Simulation summary

Within r2SCAN meta-GGA, manganocolumbite (MnNb2O6) is found to have a bulk modulus of 147 GPa.
Interstitial Co in Cd7ZnTe8 [F-43m] was studied in r²SCAN+rVV10, against HSE06's band edges, where its EC − ED equals 0.00 eV and its deepest defect energy level (above the VBM or below the CBM, whichever is closer) equals 0.39 eV.
MgTa2O6 (magnesium tantalum oxide) [Pbcn] was studied in r2SCAN meta-GGA, where its mean atomic volume equals 11.3 A^3/atom. When MgTa2O6 (P42/mnm) is measured, the volume is 11.38 Å³/atom (diffraction).
Within r2SCAN meta-GGA, HfNb3C4 (hafnium niobium carbide) [Pm-3m] is found to have a ΔEf of -0.75 eV per atom.
Bi8V7MoO32 (bismuth vanadium molybdenum oxide) [C2] was studied in r2SCAN meta-GGA, where its mean atomic volume equals 13.3 A^3/atom.
Within the study of doping limits (r²SCAN+rVV10, against HSE06's band edges), Ga2GeTe [I-42d] is found to have an n-type doping limit below the conduction band minimum of 0.405 eV and a p-type Fermi-level pinning energy above the valence-band maximum of -0.17 eV.
Within r2SCAN meta-GGA, intermetallic Ca3Au2Bi2 [Cmmm] is found to have a bulk modulus of 49 GPa.
Within r2SCAN meta-GGA, a (111)-oriented surface of intermetallic IrBe4Al [F-43m] is found to have a surface energy γ of 2.32 J/m2.
A (301)-oriented surface of sillenite Bi12GaO20 was studied in r²SCAN+rVV10, where its surface energy γ equals 0.69 J/m2.
Ca2GeO4 [Pnma] was studied in r²SCAN+rVV10, where its mean atomic volume equals 14.3 A^3/atom. In the lab, it shows a volume of 14.46 Å³/atom (295 K, diffraction).
Within r2SCAN meta-GGA, intermetallic YNiGa [Pnma] is found to have a mean atomic volume of 17.8 A^3/atom.
Within r2SCAN meta-GGA, Ba2MgSn6 [P-3m1] is found to have a bulk modulus of 40 GPa.
Within r2SCAN meta-GGA, In3AsSe6 [Pm] is found to have a mean atomic volume of 27.9 A^3/atom.
Within HSE06 hybrid DFT, Sr4ZrTi3O12 [Pmmm] is found to have a calculated fundamental gap including spin–orbit effects of 3.57 eV, a theoretical density of 5.20 g/cm^3 and a formation energy ΔEcp relative to the most competing phases of 25 meV per atom.
Within HSE06 hybrid DFT, intermetallic Ca2Pd6Be [Fm-3m] is found to have a calculated Eg of 0.00 eV.
Within r2SCAN meta-GGA, EuNiSi3 (europium nickel silicide) [I4mm] is found to have a theoretical density of 6.02 g/cm^3, a formation energy ΔEcp relative to the most competing phases of -17 meV per atom, a cohesive energy of the solid of 4.74 eV per atom and a density of states at the Fermi energy of 0.40 per eV per atom.